Calculated properties

Calculations on Y5GaSi2 (space group I4/mcm) with DFT-r2SCAN (remark: metallic, and in good metals electrons carry most of the heat) yield a B/G of 1.52, a longitudinal speed of sound of 5.01 km s⁻¹, a shear wave velocity of 2.97 km s⁻¹, a mean acoustic wave velocity of 3.29 km s⁻¹, a Debye temperature of 335 K and a minimum lattice thermal conductivity of 0.71 W m-1 K-1.
With DFT-r2SCAN, we obtain for Ga₃Pt₁₂W (space group P4/mmm) (remark: metallic, and in good metals electrons carry most of the heat) a B/G of 2.93, a longitudinal speed of sound of 4.32 km s⁻¹, a shear wave velocity of 2.10 km s⁻¹, a mean acoustic wave velocity of 2.35 km s⁻¹, a Debye temperature of 284 K and a minimum lattice thermal conductivity of 0.78 W m-1 K-1.
Calculations on Y₃Sb₂As (space group P3̄m1) with r2SCAN+rVV10 (remark: metallic, and in good metals electrons carry most of the heat) yield a B/G of 1.57, a longitudinal speed of sound of 4.75 km s⁻¹, a shear wave velocity of 2.79 km s⁻¹, a mean acoustic wave velocity of 3.09 km s⁻¹, a Debye temperature of 304 K and a minimum lattice thermal conductivity of 0.63 W m-1 K-1.
Calculations on Pd₃Yb₂Ge₅ (space group Ibam) with DFT-r2SCAN (remark: metallic, and in good metals electrons carry most of the heat) yield a B/G of 3.07, a longitudinal speed of sound of 4.00 km s⁻¹, a shear wave velocity of 1.91 km s⁻¹, a mean acoustic wave velocity of 2.14 km s⁻¹, a Debye temperature of 241 K and a minimum lattice thermal conductivity of 0.62 W m-1 K-1.
Calculations on TiMn₃O₆ (space group P1) with r2SCAN+U yield a B/G of 2.17, a longitudinal speed of sound of 6.87 km s⁻¹, a shear wave velocity of 3.67 km s⁻¹, a mean acoustic wave velocity of 4.10 km s⁻¹, a Debye temperature of 550 K and a minimum lattice thermal conductivity of 1.6 W m-1 K-1.
With DFT-r2SCAN, we obtain for AlInY₆ (space group P4/mmm) (remark: metallic, and in good metals electrons carry most of the heat) a B/G of 1.55, a longitudinal speed of sound of 4.29 km s⁻¹, a shear wave velocity of 2.53 km s⁻¹, a mean acoustic wave velocity of 2.80 km s⁻¹, a Debye temperature of 274 K and a minimum lattice thermal conductivity of 0.56 W m-1 K-1.
With DFT-r2SCAN, we obtain for KBiCu2F8 (space group I422) a B/G of 2.97, a longitudinal speed of sound of 4.24 km s⁻¹, a shear wave velocity of 2.04 km s⁻¹, a mean acoustic wave velocity of 2.30 km s⁻¹, a Debye temperature of 283 K and a minimum lattice thermal conductivity of 0.79 W m-1 K-1.
Calculations on perovskite lanthanum titanium trioxide (space group Pnma) with r2SCAN+U yield a B/G of 2.56, a longitudinal speed of sound of 6.43 km s⁻¹, a shear wave velocity of 3.26 km s⁻¹, a mean acoustic wave velocity of 3.65 km s⁻¹, a Debye temperature of 467 K and a minimum lattice thermal conductivity of 1.3 W m-1 K-1.
When CaMnO3 (orthorhombic distorted perovskite, Pnma) is measured, the Debye temperature is 490 K (ceramic, calorimetric, from T^3 term, 3-10 K, thermal-relaxation calorimetry). With r2SCAN+U, we obtain for CaMnO₃ (calcium manganite) (space group P6₃22) a B/G of 1.97, a longitudinal speed of sound of 7.18 km s⁻¹, a shear wave velocity of 3.95 km s⁻¹, a mean acoustic wave velocity of 4.40 km s⁻¹, a Debye temperature of 563 K and a minimum lattice thermal conductivity of 1.5 W m-1 K-1.
With DFT-r2SCAN, we obtain for Al₃Rh₂NiZr₂Hf (space group Amm2) (remark: metallic, and in good metals electrons carry most of the heat) a B/G of 2.56, a longitudinal speed of sound of 5.54 km s⁻¹, a shear wave velocity of 2.81 km s⁻¹, a mean acoustic wave velocity of 3.15 km s⁻¹, a Debye temperature of 368 K and a minimum lattice thermal conductivity of 0.95 W m-1 K-1.
With DFT-r2SCAN, we obtain for AlNb₁₄Ti (space group P4/mmm) (remark: metallic, and in good metals electrons carry most of the heat) a B/G of 5.25, a longitudinal speed of sound of 5.10 km s⁻¹, a shear wave velocity of 1.99 km s⁻¹, a mean acoustic wave velocity of 2.25 km s⁻¹, a Debye temperature of 256 K and a minimum lattice thermal conductivity of 0.74 W m-1 K-1.
With DFT-r2SCAN, we obtain for Ni7Ge8 (space group P2/m) (remark: metallic, and in good metals electrons carry most of the heat) a B/G of 2.17, a longitudinal speed of sound of 5.43 km s⁻¹, a shear wave velocity of 2.90 km s⁻¹, a mean acoustic wave velocity of 3.24 km s⁻¹, a Debye temperature of 404 K and a minimum lattice thermal conductivity of 1.1 W m-1 K-1.
With DFT-r2SCAN, we obtain for Pd6AuZn (space group C2/m) (remark: metallic, and in good metals electrons carry most of the heat) a B/G of 3.87, a longitudinal speed of sound of 4.34 km s⁻¹, a shear wave velocity of 1.90 km s⁻¹, a mean acoustic wave velocity of 2.15 km s⁻¹, a Debye temperature of 259 K and a minimum lattice thermal conductivity of 0.74 W m-1 K-1.
Calculations on Sr2Zn2SnSi (space group P-6m2) with DFT-r2SCAN (remark: metallic, and in good metals electrons carry most of the heat) yield a B/G of 1.38, a longitudinal speed of sound of 4.45 km s⁻¹, a shear wave velocity of 2.70 km s⁻¹, a mean acoustic wave velocity of 2.99 km s⁻¹, a Debye temperature of 300 K and a minimum lattice thermal conductivity of 0.62 W m-1 K-1.
Experimentally, Bi2Cs (Fd-3m) has a Debye temperature of 123 K (single crystal, calorimetric, low-temperature specific heat). Calculations on Laves phase Bi₂Cs (space group Fd3̄m) with r2SCAN+rVV10 (remark: metallic, and in good metals electrons carry most of the heat) yield a B/G of 2.71, a longitudinal speed of sound of 2.46 km s⁻¹, a shear wave velocity of 1.22 km s⁻¹, a mean acoustic wave velocity of 1.37 km s⁻¹, a Debye temperature of 122 K and a minimum lattice thermal conductivity of 0.24 W m-1 K-1.
With DFT-r2SCAN, we obtain for MnCuOSe (space group P4/nmm) a B/G of 2.78, a longitudinal speed of sound of 3.81 km s⁻¹, a shear wave velocity of 1.88 km s⁻¹, a mean acoustic wave velocity of 2.11 km s⁻¹, a Debye temperature of 243 K and a minimum lattice thermal conductivity of 0.63 W m-1 K-1.
With DFT-r2SCAN, we obtain for Ba13Nb14O42 (space group P-1) (remark: metallic, and in good metals electrons carry most of the heat) a B/G of 1.82, a longitudinal speed of sound of 7.04 km s⁻¹, a shear wave velocity of 3.96 km s⁻¹, a mean acoustic wave velocity of 4.41 km s⁻¹, a Debye temperature of 546 K and a minimum lattice thermal conductivity of 1.4 W m-1 K-1.
With DFT-r2SCAN, we obtain for Nb₂TaMg₂O₈ (space group P1̄) a B/G of 2.01, a longitudinal speed of sound of 6.90 km s⁻¹, a shear wave velocity of 3.77 km s⁻¹, a mean acoustic wave velocity of 4.21 km s⁻¹, a Debye temperature of 559 K and a minimum lattice thermal conductivity of 1.6 W m-1 K-1.
Calculations on AuLaSi (space group P6₃/mmc) with DFT-r2SCAN (remark: metallic, and in good metals electrons carry most of the heat) yield a B/G of 2.05, a longitudinal speed of sound of 4.26 km s⁻¹, a shear wave velocity of 2.32 km s⁻¹, a mean acoustic wave velocity of 2.58 km s⁻¹, a Debye temperature of 269 K and a minimum lattice thermal conductivity of 0.60 W m-1 K-1.
With DFT-r2SCAN, we obtain for Zr₂ZnCaN₄ (space group Cmcm) a B/G of 1.60, a longitudinal speed of sound of 7.34 km s⁻¹, a shear wave velocity of 4.28 km s⁻¹, a mean acoustic wave velocity of 4.75 km s⁻¹, a Debye temperature of 605 K and a minimum lattice thermal conductivity of 1.6 W m-1 K-1.
With DFT-r2SCAN, we obtain for MgPdTeO6 (space group P-31c) a B/G of 1.80, a longitudinal speed of sound of 6.28 km s⁻¹, a shear wave velocity of 3.55 km s⁻¹, a mean acoustic wave velocity of 3.95 km s⁻¹, a Debye temperature of 525 K and a minimum lattice thermal conductivity of 1.5 W m-1 K-1.
Calculations on Zr₅SbP₂ (space group I4/mcm) with DFT-r2SCAN (remark: metallic, and in good metals electrons carry most of the heat) yield a B/G of 1.60, a longitudinal speed of sound of 6.07 km s⁻¹, a shear wave velocity of 3.55 km s⁻¹, a mean acoustic wave velocity of 3.93 km s⁻¹, a Debye temperature of 435 K and a minimum lattice thermal conductivity of 1.0 W m-1 K-1.
With DFT-r2SCAN, we obtain for ZnIr₂ (space group Cm) (remark: metallic, and in good metals electrons carry most of the heat) a B/G of 2.31, a longitudinal speed of sound of 4.92 km s⁻¹, a shear wave velocity of 2.58 km s⁻¹, a mean acoustic wave velocity of 2.88 km s⁻¹, a Debye temperature of 356 K and a minimum lattice thermal conductivity of 0.97 W m-1 K-1.
With DFT-r2SCAN, we obtain for In₅RhCa (space group P4/mmm) (remark: metallic, and in good metals electrons carry most of the heat) a B/G of 1.84, a longitudinal speed of sound of 3.90 km s⁻¹, a shear wave velocity of 2.19 km s⁻¹, a mean acoustic wave velocity of 2.44 km s⁻¹, a Debye temperature of 254 K and a minimum lattice thermal conductivity of 0.57 W m-1 K-1.